DFT results

Q: What does MACE-MPA-0 (machine-learned potential) give for tetragonal K$_5$Sr$_2$Sb$_3$ (potassium strontium antimonide) in I4/mmm?
A: The volume per atom is 41.9 Å3/atom.

Task: estimate the PET-MAD-S 1.6 (machine-learned potential) result for tetragonal Rb-Au-In compound RbAu$_4$In$_2$ in I4/mcm (uniaxial [001] strain of +1.6%).
Answer: volume per atom 24.0 Å3/atom
As measured, unstrained RbAu4In2 (I4/mcm) has a volume of 23.06 Å³/atom (293 K, diffraction).